First-principles data

[SevenNet-0 (machine-learned potential)] alpha-F2HK (space group I4/mcm): volume = 14.2 Å^3/atom [measured: volume 13.68 Å³/atom (diffraction)]
[r2SCAN meta-GGA] Mo3Nb4Ru2 (space group P-3m1): volume = 16.2 Å^3/atom
[HSE12s] Ni2CuIn3 (space group P-3m1): near-Fermi-level density of states (DOS, window half-width ≈ 0.2 eV) = 0.221 states/eV per atom, Voigt–Reuss–Hill shear modulus = 44.11 GPa, E_Hill = 117.5 GPa, single-crystal elastic constant C11 = 183.3 GPa, single-crystal elastic constant C12 = 87.00 GPa, single-crystal elastic constant C13 = 79.88 GPa
[SevenNet-0 (machine-learned potential)] SrInFeF6 (space group P3m1): frequency of the lowest Γ-point optical mode (negative values denote imaginary frequencies) = -118.2 cm^-1